Calculated properties

We ran PBE+D3(BJ) on WC-type MoN and found that its cell volume per atom is 10.0 Å3/atom. As measured, MoN (P63mc) has a volume of 10.01 Å³/atom (diffraction).
When BaAl2Te4 (space group I422) is calculated with PET-OMat-S (machine-learned potential), the bulk modulus B is 21 GPa.
We ran GFN1-xTB (tight binding) on WCo3Si8 (space group Cmmm) (remark: doubtful: it relaxed to a cell whose proportions differ from the given one's by over 8%) and found that its cell volume per atom is 14.9 Å3/atom.
We ran GGA-PBEsol on TiC (space group P3m1) (remark: doubtful: the gap is so narrow that the bands may be crossed or inverted) and found that its calculated minimum direct band gap is 0.434 eV.
When cubic KAlO2 is calculated with PET-MAD-S 1.6 (machine-learned potential), the cell volume per atom is 15.9 Å3/atom. In the lab, KAlO2 (Pbca) shows a volume of 14.35 Å³/atom (diffraction).
We ran GGA-PBE on Pb2SeTe (space group P3m1) (on the lattice of Hg2SeTe) and found that its average nearest-neighbor distance is 2.958 Å and its mean distance between the lead site and the 4 closest atoms is 3.105 Å.
When ZnSe (+3% (001) biaxial strain, out-of-plane dimension fixed) is calculated with Stillinger-Weber (force field), the E(ε) − E(0) is 18.37 meV atom⁻¹ and the average in-plane stress (tensile positive) is 4.241 GPa.
We ran GGA-PBE on rocksalt LaAs (space group Fm-3m) (remark: doubtful) and found that its near-Fermi-level density of states (DOS, window half-width ≈ 0.2 eV) is 0.088 states/eV per atom.
When a sheet of HfZrO3Te (+2% uniaxial strain along a shortest lattice vector) is calculated with GGA-PBE (remark: doubtful), the EA is 4.26 eV.
When CdZn4O5 (space group I-4m2) (with the lattice vectors of MgZn4O5) is calculated with LAK (remark: doubtful), the hole eff. mass (directional harmonic avg.) is 0.539 m_0.
When InGa2P3 (space group R3) (with the lattice vectors of InGa2As3) is calculated with GGA-PBEsol, the electron band mass is 0.04 m_0.
When Fe5Cu4Pt (space group P4/mmm) is calculated with optB88-vdW, the near-Fermi-level density of states (DOS, window half-width ≈ 0.2 eV) is 0.770 states/eV per atom, the spin polarization near the Fermi level is -59.57 % and the max. atomic spin moment ms is 2.587 Bohr magnetons.